HLE16 gives CdHgSSe (R3m, No. 160) (remark: doubtful) an average ε∞ of 6.190 and a n_avg (long-wavelength limit, mean over directions) of 2.488.
LMBJ gives Mg₂O₃Zn (P6̄m2, No. 187) (+2% isotropic strain within the (0001) plane) a calculated direct band gap of 4.438 eV.
HSE predicts that AuGeP (P3m1, No. 156) has a calculated bandgap energy of 0.00 eV.
SevenNet-0 (machine-learned potential) predicts that HgNi₂Pt₈Zn (I4/mmm, No. 139) has a bulk modulus B of 168 GPa.
HSE gives IrMnNbRu (F4̄3m, No. 216) a lowest zone-center optical phonon frequency (negative if imaginary) of 186.6 1/cm.
GGA-PBEsol predicts that Cd₂Mg₂S₃Se (Pmm2, No. 25) (3 GPa) (remark: without LO-TO splitting) has a highest Γ-point phonon frequency of 381 1/cm.
PET-MAD-S 1.6 (machine-learned potential) gives AlGaInZr (Pmmm, No. 47) (remark: doubtful: it relaxed to a cell whose proportions differ from the given one's by over 8%) a bulk modulus B of 85 GPa.
HISS+SOC predicts that NiPtSi (P4/nmm, No. 129) has a volume per atom of 12.3 Å3/atom.
optPBE-vdW gives NbVAu2 (P4/mmm) (-0.75% biaxial strain in the (110) plane) (remark: without LO-TO splitting) a highest Γ-point phonon frequency of 195 1/cm.
HISS gives H₂ILa (R3̄m, No. 166) (shear strain of +3% between the [112̄0] and [11̄00] directions) a calculated direct band gap of 3.739 eV.
PBE0 gives Mg₅S₂Se₃TeZn (P1, No. 1) a calculated bandgap energy of 3.88 eV.
In experiments on CdS (P63mc), the Poisson's ratio is 0.364 (isotropic average of measured elastic constants) and the transverse speed of sound is 1.8 km/s (300 K). In experiments on CdS (hexagonal, P63mc), the Debye temperature is 215 K. In experiments on CdS (hexagonal, point group 6mm, P63mc), the longitudinal speed of sound is 4.5 km/s (single crystal, extensional mode). LDA gives zinc-blende cadmium sulphide (F4̄3m, No. 216) a ν_VRH of 0.370, a polycrystalline longitudinal sound velocity of 4.247 km/s, a transverse acoustic velocity vT in polycrystalline form of 1.927 km/s and a Debye characteristic temperature from elastic data of 223.0 K.
r²SCAN gives GaLaPt₂ (R3̄m, No. 166) an in-plane ρλ product of 9.937 10⁻¹⁶ Ω m² and an out-of-plane (c-axis) ρλ product of 15.31 10⁻¹⁶ Ω m².
r²SCAN predicts that Al₃Bi₂GaP₂ (R3m, No. 160) (-0.75% isotropic strain within the (0001) plane) has a calculated bandgap energy of 0.00 eV.
r²SCAN predicts that Au₂GaInSeTe₃ (P1, No. 1) (6 GPa) has a lowest zone-center optical phonon frequency (negative if imaginary) of 23.93 1/cm.
r²SCAN gives SrCu5 (F-43m) (on the lattice of SrAu5) an electronic density of states near the Fermi level (within about 0.2 eV) of 0.474 states/eV per atom.
r²SCAN predicts that S₃SeSr₅Te (Cm, No. 8) has an E_f of -2.34 eV/atom.
GGA-PBEsol predicts that Br₈HfTh (I4̄m2, No. 119) has an average electron effective mass of 1.34 mₑ.
PET-OMat-S (machine-learned potential) gives Cu4SiGeTe6 (Cm) a Hill shear modulus of 20.69 GPa, a polycrystalline Young's modulus (Hill) of 54.63 GPa, a ν_VRH of 0.320, a polycrystalline longitudinal sound velocity of 3.696 km/s, a transverse acoustic velocity vT in polycrystalline form of 1.900 km/s and a Debye characteristic temperature from elastic data of 211.0 K.
When unstrained MoTe2 (2H, P63/mmc) is measured, the band gap is 1.0 eV (indirect, bulk). DD-r²SCANH predicts that 2H-molybdenum ditelluride (P6₃/mmc, No. 194) (uniaxial strain ∥ [0001]: +1%) has a calculated bandgap energy of 1.19 eV.
LDA gives aluminum monoxycarbide (P4̄m2, No. 115) a volume per atom of 10.9 Å3/atom.
SevenNet-0 (machine-learned potential) gives Cu5SnSi (P4/mmm) a volume per atom of 14.3 Å3/atom.
HSE gives HgMg₂SeTe₃Zn (Amm2, No. 38) an average distance between Mg and its 4 nearest neighbours of 2.738 angstrom.
When CdCN2 (R-3m) is measured, the volume is 13.10 Å³/atom (diffraction). LDA predicts that cadmium cyanamide (R3̄m, No. 166) has a volume per atom of 12.5 Å3/atom.
r²SCAN+rVV10 gives Al₄AuSi (P4/mmm, No. 123) a calculated bandgap energy of 0.00 eV.
LDA+U predicts that AsO₈VY₂ (I4̄m2, No. 119) has an elastic stiffness constant C44 of 55.94 GPa, a ν_VRH of 0.333, a polycrystalline longitudinal sound velocity of 6.943 km/s, a transverse acoustic velocity vT in polycrystalline form of 3.475 km/s and a Debye characteristic temperature from elastic data of 497.4 K.
MACE-MPA-0 (machine-learned potential) gives ZrAsSe (Immm) an E_f of -1.07 eV/atom.
GGA-PBEsol gives AuLaPd₂ (R3̄m, No. 166) a bulk modulus B of 84 GPa.
In the lab, MgGeO3 (R-3) shows a volume of 9.67 Å³/atom (diffraction). optPBE-vdW gives ilmenite-type MgGeO3 (R-3) a volume per atom of 10.1 Å3/atom.
LDA predicts that Ta3Zr2CN4 (P3m1) (on the lattice of Ta3Nb2CN4) has an electronic density of states near the Fermi level (within about 0.2 eV) of 0.461 states/eV per atom.
HSE gives O₈Si₂TiZr (C222, No. 21) a calculated bandgap energy of 3.90 eV.
SevenNet-l3i5 (machine-learned potential) gives NbO₇Sr₂Ta (Cm, No. 8) ((001) plane strained biaxially by -4.5%, remaining dimensions unchanged) an energy relative to the unstrained structure of 46.16 meV per atom and an average in-plane stress (σxx + σyy)/2 (tensile > 0) of -10.12 GPa.